Simulation summary

Task: estimate the r²SCAN0 result for CdZnGeO4 (Imma, no. 74) (biaxial ε∥ = +1%, (010) plane).
Answer: calculated lowest direct band-gap energy E_dir 3.776 eV

Q: What does GGA-PBE give for WSSe (R3m, no. 160)?
A: The calculated lowest direct band-gap energy E_dir is 1.794 eV.
Measurements on WSSe (alloy, P63/mmc) find an optical gap of 1.77 eV (1 layer, micro-photoluminescence peak).

Q: What does HSE give for a freestanding sheet of CdF2?
A: The calculated lowest direct band-gap energy E_dir is 5.909 eV.

Task: estimate the GGA-PBE result for HfZrTi2O8 (C222) (+4.5% biaxial strain in the (001) plane).
Answer: calculated lowest direct band-gap energy E_dir 2.233 eV